DFT results

MACE-MPA-0 (machine-learned potential) gives Nb3Pt4 (#139) a stiffness matrix element C44 of 85.43 GPa and a Poisson's ratio (Hill) of 0.401.

r2SCAN meta-GGA predicts that Rb2Na3LiH6 (C2) has a CBM effective mass of 0.68 m_0.

DFT (PBEsol) gives LaAuSO2 (#4) ((001) biaxial strain, ε = -3.6%) a mean atomic volume of 19 Å3/atom.

DD-RSH-CAM predicts that LaPO4 (#88) has a calculated minimum vertical band gap of 8.959 eV. In the lab, LaPO4 (P21/c) shows an optical gap of 8.0 eV (host exciton creation energy near 10 K).

r²SCAN+D3(BJ) predicts that V3S2 (#139) (under 3 GPa) has a mean atomic volume of 14 Å3/atom.

r2SCAN meta-GGA gives RbScTe2 (#194) an a-axis lattice constant of 4.327 angstrom, a lattice constant c of 16.92 angstrom, a theoretical density of 4.669 g/cm^3 and an average nearest-neighbor distance ⟨d_NN⟩ of 3.133 angstrom.

AM05 gives zinc-blende Si0.5Ge0.5 ((110) biaxial strain, ε = -1%) a mean atomic volume of 21 Å3/atom.

PET-MAD-S 1.6 (machine-learned potential) predicts that SrAgF4 (#140) has a bulk elastic modulus of 66 GPa.

PBEsol+D3(BJ) predicts that cubic Ba2CaWO6 has a low-frequency dielectric constant of 37.

DFT (PBEsol) gives BaLuIn2 (#123) a mean atomic volume of 29 Å3/atom.

r2SCAN meta-GGA predicts that TlMnF6 (R-3) (remark: doubtful: two programs disagree under PBEsol) has an a-axis lattice constant of 5.306 angstrom.

optB86b-vdW predicts that Sr2Co2GaGe (P4mm) has a ΔE_f of -0.3 eV per atom.

DFT (PBEsol) predicts that Ba3B2Sn3O12 (P-62m) (on the lattice of Ba3B2Ti3O12) has a softest optical mode frequency at q = 0 (negative if unstable) of 33.74 cm⁻¹, an average high-frequency dielectric constant of 3.821, a static refractive index n(0) averaged over directions of 1.955 and a birefringence (n_e − n_o) of -0.028.

DFT (PBEsol) predicts that Rb2N2F (C2/m) has a calculated band gap of 0.0 eV.

r²SCAN+rVV10 predicts that Ti6Sn2O (#164) has an average DOS within approximately ±0.2 eV of the Fermi level of 0.848 states/eV per atom.

r2SCAN meta-GGA gives calcium titanate-type MgAl2O4 (-0.5% [001] uniaxial strain) a maximum distance from Mg to its first-shell neighbors of 2.196 angstrom and a mean ε_trans of 0.106 %.

r2SCAN meta-GGA predicts that Sc2GeTe (#160) has an in-plane ρλ product of 82.12 10⁻¹⁶ Ω m², a ρλ product along [001] of 53.34 10⁻¹⁶ Ω m² and an energy relative to the P63/mmc phase of 93.97 meV per atom.

HSE06+D3(BJ) gives Sc2BiSbSe4Te2 (Cm) a CBM effective mass of 0.85 m_0.

MACE-MPA-0 (machine-learned potential) predicts that LiAgPb2Cl6 (#146) has a bulk elastic modulus of 22 GPa.

GW (G₀W₀@HSE06) gives ordered In1.5Al0.5O3 (#187) (-0.8% [11-20] uniaxial strain) a calculated band gap of 3.4 eV.

BLYP gives CaZnOS (#186) (remark: doubtful: it includes the strain energy of another functional's geometry) a ΔE_f of -2.1 eV per atom.

MS0 gives Ag2Sc4BiAsSe4 (#21) (remark: doubtful) a hole effective mass m_h* harmonically averaged over directions of 1.316 m_0.

HSE06+D3 gives Mg2Al2S3Te2 (#164) (-2.4% biaxial (0001) strain at constant perpendicular cell length) (remark: without LO-TO splitting) a maximum zone-center phonon frequency (no LO-TO splitting) of 588 cm⁻¹.

TM gives PtCu2 (#225) a ΔE_f of 0.5 eV per atom.